matlockite-type SrFBr [P4/nmm], [001]–[110] shear strain: +1.8% | HSE06@PBE | computed band gap 6.4 eV
SnSiO4 [Pc] | DFT (LDA) | θD from the mean sound velocity 339.2 K
Ge5SiP6 [Cm], +1.2% strain applied along the [100] axis | PET-OMAD-S+D3(BJ) (machine-learned potential) | average volume per atom 18 Å^3/atom
gaspéite (nickelous carbonate), FM ordering | WC | average volume per atom 9 Å^3/atom; vs experiment: NiCO3 (R-3c): volume 9.05 Å³/atom (diffraction)